Calculated properties

Formula & Symmetry & System & experiment & Theory & Result \\
\hline
CuAu-ordered InGaP2 & P-4m2 & - & - & MACE-MPA-0 (machine-learned potential) & average volume per atom 23.8 Å³ per atom \\
CsScSSe & R3m & - & - & r²SCAN & compression modulus 46 GPa \\
BaAlGeH & P3m1 & uniaxial strain ε = +1% along [0001] & unstrained BaAlGeH (P3m1): volume = 21.32 Å³/atom (300 K, diffraction) & PET-OMAD-S (machine-learned potential) & average volume per atom 20.9 Å³ per atom \\
MnNi10 & C2/m & uniaxial strain ε = +3.6% along [010] & - & vdW-DF2 & density of states N(E) averaged over approximately EF ± 0.4 eV 1.474 states/eV per atom; spin polarization around the Fermi energy -31.25 %; largest local spin magnetic moment μ_spin 2.956 μ_B \\
Sc2ZrTaN4 & P2/m & +1.5% uniaxial strain along [001] & - & r²SCAN & theoretical electronic band gap 0.00 eV \\
V4Mo3Ru2 & P-3m1 & 8 GPa & - & MS1 & density of states N(E) averaged over approximately EF ± 0.2 eV 0.634 states/eV per atom \\
Cr5Al2CN2 & R-3m & ferromagnetic order & - & PBEsol & E_f -0.35 eV/atom \\
MgSc2CSn & P4/mmm & - & - & PBEsol & wavenumber of the lowest-lying optical phonon at the Brillouin zone centre (negative if imaginary) 142.0 cm⁻¹ \\
Y3Zn2Ga & P-3m1 & +2.4% equibiaxial strain in (0001), other strain components zero & - & HSEsol & density of states N(E) averaged over approximately EF ± 0.2 eV 0.614 states/eV per atom; strain energy Es 13.84 meV/atom; mean in-plane stress σ∥ (positive = tensile) 3.838 GPa \\
cubic BaFeO3 & - & - & - & r²SCAN+SOC & density of states N(E) averaged over approximately EF ± 0.2 eV 0.138 states/eV per atom; largest local spin magnetic moment μ_spin 3.449 μ_B; largest single-atom μ_orb (magnitude) 0.015 μ_B \\
Co2NiSi2 & P3m1 & on the lattice of Pd2NiSi2 & - & PBEsol & magnetic moment per atom 0.26 μB per atom \\
VSn2PtSe8 & P3m1 & uniaxial strain ε = -1.6% along [0001] & - & PBEsol+DMFT & largest paramagnetic-state d-shell local moment at long times 1.688 μ_B; highest instantaneous on-site magnetic moment of the d electrons 2.271 μ_B; quasiparticle mass enhancement factor m*/mb 2.790 \\
W4Ge3Si5 & Cm & +3.6% equibiaxial strain in (010) & - & r²SCAN & longest Si bond length in the first coordination shell 2.825 Å; strain perpendicular to the (010) plane -1.177 % \\
VS & P6_3mc & up-down-up-down spin configuration & - & SOGGA & density of states N(E) averaged over approximately EF ± 0.4 eV 0.917 states/eV per atom; largest local spin magnetic moment μ_spin 1.860 μ_B; ΔE vs. the state converged from a ferromagnetic initial guess -22.46 meV per V atom \\
LaAlSe2 & Cm & 3 GPa & - & SCAN+rVV10 & median optical transition energy 3.130 eV \\
RbBaHgBi & F-43m & - & - & r²SCAN & average volume per atom 39.1 Å³ per atom \\